Simulation summary

## LuSc₃O₆ (space group R3, No. 146)
DFT-PBEsol results
remark: doubtful
hole mass (harmonic mean over directions): 1.908 m_e

## LaAlTa₂O₈ (space group Cmmm, No. 65)
DFT-PBEsol results
remark: doubtful
mean electron mass: 6.09 electron masses

## Li2CuAs (space group F-43m)
r²SCAN+D4 results
theoretical band gap: 1.12 eV

## Pt₅Pd (space group Cmmm, No. 65)
DFT (LDA) results
density of states within about 0.2 eV of the Fermi level: 1.737 states/eV per atom

## zinc aluminum selenide (ZnAl₂Se₄) (space group I4̄2m, No. 121)
DFT-HSE06 results
theoretical smallest direct gap: 3.094 eV
experiment: ZnAl2Se4 (I-4): band gap = 3.52 eV (13 K, optical energy gap)

## Zr5NbN6 (space group P-6m2)
SevenNet-l3i5 (machine-learned potential) results
bulk modulus: 248 GPa

## La₂BiO₂ (space group I4/mmm, No. 139), -0.8% biaxial strain in the (001) plane
DFT-HSE06 results
remark: without LO-TO splitting
top optical phonon: 450 cm⁻¹

## GaAlSe₃ (space group R32, No. 155)
PET-OMAD-S (machine-learned potential) results
volume: 20.8 Å³ per atom

## SnGe₇ (space group Pmm2, No. 25)
rSCAN results
density of states within about 0.2 eV of the Fermi level: 0.017 states/eV per atom

## rutile germanium oxide (space group P4₂/mnm, No. 136)
SCAN+rVV10 results
energy relative to the Pa-3 structure: -218.6 meV/atom

## Se₄O₉ (space group R3̄, No. 148), -1% biaxial strain in the (0001) plane
r²SCAN+D3(BJ) results
theoretical smallest direct gap: 2.176 eV

## ZrTiNi₂Ge₄ (space group P4mm, No. 99)
LDA (VWN) results
density of states within about 0.2 eV of the Fermi level: 0.704 states/eV per atom